HSE06+BSE gives Fr₂HfCl₆ (space group P-3m1, No. 164) a ground-state direct-exciton binding energy of 2.219 eV, an energy of the lowest optically active exciton of 3.983 eV and an index of refraction at 589 nm (excitons included) of 1.842. DFT (PBEsol) predicts that La₄Ni₈AgAuSb₆ (space group I-42m, No. 121) has a DOS near E_F (about ±0.4 eV) of 0.574 states/eV per atom. G0W0+BSE gives AsN₂F₅ (space group Immm, No. 71) a ground-state direct-exciton binding energy of 4.118 eV, an energy of the lowest optically active exciton of 7.583 eV and an index of refraction at 589 nm (excitons included) of 1.342. HSE06 hybrid DFT predicts that Ga4B3As7 (space group R3m) (+2% biaxial strain in the (0001) plane) has a relative change in the (0001) interplanar spacing of -0.695 %. HSE06 hybrid DFT predicts that SrAg₆As₂ (space group P4/mmm, No. 123) (pressurized to 3 GPa) has a calculated E_gap of 0.0 eV. r2SCAN+rVV10 gives tetradecafluoropentacene (space group C2/m, No. 12) a V/N of 12 Å³ per atom. Experiment gives C22F14 (C2/m) a volume of 12.50 Å³/atom (diffraction). r2SCAN meta-GGA gives Ti3InN (space group Pm-3m) (-0.8% uniaxial strain along [001]) a V/N of 15 Å³ per atom. r2SCAN meta-GGA gives Ti2Si2MoC5 (space group P3m1) a DOS near E_F (about ±0.2 eV) of 0.347 states/eV per atom. rMS-RPBEl gives Ru2NiPdSi2 (space group P4/mmm) a DOS near E_F (about ±0.2 eV) of 0.792 states/eV per atom. r2SCAN meta-GGA predicts that TiC (space group P-6m2) (on the lattice of MoC) (remark: doubtful) has an average band velocity magnitude at E_F of 2.855 10⁵ m/s. HSE06 hybrid DFT predicts that ordered NaZnAs₀.₅P₀.₅ (space group P-4m2, No. 115) has a calculated smallest direct gap of 1.011 eV. r2SCAN meta-GGA predicts that Lu₃ZnN (space group P4/mmm, No. 123) has a DOS near E_F (about ±0.2 eV) of 0.798 states/eV per atom. PET-OMat-S (machine-learned potential) predicts that Ba₂Ga₇Sn (space group P-4m2, No. 115) has a C44 of 30.64 GPa, an isotropic Poisson ratio (VRH) of 0.293, a polycrystalline longitudinal sound velocity of 3.401 km s⁻¹, a transverse elastic wave velocity in the polycrystal of 1.842 km s⁻¹ and a θ_D from the mean sound velocity of 210.7 K. HSE06 hybrid DFT predicts that SrCu2GeS4 (space group P3221) (+4.5% uniaxial strain along [11-20]) has a unit-cell parameter a of 6.185 angstrom, a lattice parameter c of 15.11 angstrom, a mass density of 4.027 g/cm^3, an average nearest-neighbour interatomic distance of 2.360 angstrom, a minimum distance from Sr to its nearest neighbors of 3.092 angstrom and a maximum first-shell Sr–neighbour separation r_max of 3.957 angstrom. Measurements on unstrained SrCu2GeS4 (trigonal) find a density of 4 g/cm³ (experimental density). DFT-LDA gives Sc₂Co₃Al (space group P6₃/mmc, No. 194) a DOS near E_F (about ±0.4 eV) of 1.192 states/eV per atom. rev-vdW-DF2 predicts that MnPtFe₆ (space group P-6m2, No. 187) (remark: doubtful: it includes the strain energy of another functional's geometry) has a ΔE_f of 0.2 eV atom⁻¹.